Simulation summary

orthorhombic Pd1 Si4 Ti1 [F222], pressurized to 20 GPa by PBEsol => a-axis length 4.552 Å, b-axis lattice constant 7.656 Å, unit-cell parameter c 8.630 Å, density 5.889 g/cm³, average nearest-neighbor distance 2.503 Å
tetragonal Cd2 Pt1 Zn1 [P4/mmm], (001) biaxial strain, ε = -1.2% by PBEsol => a-axis length 3.444 Å, unit-cell parameter c 5.744 Å, density 11.83 g/cm³, average nearest-neighbor distance 2.825 Å, minimum first-shell coordination distance d_min of Pt 2.822 Å, distance from platinum to the furthest atom in its first coordination sphere 2.872 Å
monoclinic Fe1 Ge2 Na5 O8 [C2] by PBE+U => a-axis length 8.078 Å, b-axis lattice constant 8.114 Å, unit-cell parameter c 7.315 Å, cell angle beta (conventional cell) 90.10 deg
monoclinic Au10 Bi1 In1 [C2], (100) biaxial strain, ε = -1% by PBEsol => a-axis length 10.22 Å, b-axis lattice constant 4.982 Å, unit-cell parameter c 9.015 Å, density 17.40 g/cm³, average nearest-neighbor distance 2.863 Å, minimum first-shell coordination distance d_min of In 2.866 Å
EuPtSb [Pnma] by PBE+U => a-axis length 7.701 Å, b-axis lattice constant 4.703 Å, unit-cell parameter c 8.041 Å [experiment: a = 7.598, b = 4.654, c = 7.914 Å (powder X-ray diffraction, on the paper's own axes)]
tetragonal Ba2 Bi4 Mn1 Ru1 [I4̄m2], (001) biaxial strain, ε = +1.5% by PBE (remark: doubtful) => a-axis length 4.673 Å, unit-cell parameter c 23.16 Å, density 8.319 g/cm³, average nearest-neighbor distance 3.085 Å, minimum first-shell coordination distance d_min of Bi 2.697 Å, distance from bismuth to the furthest atom in its first coordination sphere 3.304 Å
WMoS2Se2 [Cm], -1.5% biaxial strain in the (100) plane by r2SCAN+D3(BJ) => a-axis length 12.99 Å, b-axis lattice constant 3.188 Å, unit-cell parameter c 11.03 Å, density 7.374 g/cm³, average nearest-neighbor distance 2.431 Å, minimum first-shell coordination distance d_min of S 2.380 Å
hexagonal N6 Nb5 Ta1 [P6̄2m], (0001) biaxial strain, ε = +0.8% by PBEsol => a-axis length 5.159 Å, unit-cell parameter c 5.490 Å, density 9.574 g/cm³, average nearest-neighbor distance 2.192 Å, minimum first-shell coordination distance d_min of Ta 2.186 Å, distance from tantalum to the furthest atom in its first coordination sphere 2.186 Å
trigonal C2 Ge3 S2 [P3], (0001) biaxial strain, ε = +1% by r2SCAN => a-axis length 9.852 Å, unit-cell parameter c 3.309 Å, density 3.654 g/cm³, average nearest-neighbor distance 1.974 Å, minimum first-shell coordination distance d_min of S 2.211 Å, distance from sulfur to the furthest atom in its first coordination sphere 2.350 Å
monoclinic Ge3 Hf1 O8 [P2/m] by r2SCAN => a-axis length 4.510 Å, b-axis lattice constant 2.966 Å, unit-cell parameter c 9.059 Å, density 7.184 g/cm³, average nearest-neighbor distance 1.909 Å, cell angle beta (conventional cell) 90.35 deg
trigonal B1 In5 N4 P2 [P3m1], (0001) biaxial strain, ε = -1% by PBEsol => a-axis length 3.510 Å, unit-cell parameter c 18.14 Å, density 6.030 g/cm³, average nearest-neighbor distance 2.069 Å, minimum first-shell coordination distance d_min of N 1.544 Å, distance from nitrogen to the furthest atom in its first coordination sphere 2.174 Å
orthorhombic B2 Co1 Fe2 Ni1 [Pma2] by PBEsol => a-axis length 4.190 Å, b-axis lattice constant 4.944 Å, unit-cell parameter c 4.942 Å, density 8.141 g/cm³, average nearest-neighbor distance 2.108 Å